Ag$_{6}$Mo$_{2}$O$_{7}$ClF$_{3}$ in P3m1, #156 by r²SCAN => volume 14.9 A^3/atom [lab value: volume = 14.97 Å³/atom (diffraction)]
Mg3PdSn in Pmma by r²SCAN => stiffness coefficient c$_{44}$ 16.7 GPa, stiffness coefficient c$_{55}$ 20.0 GPa, stiffness coefficient c$_{66}$ 18.6 GPa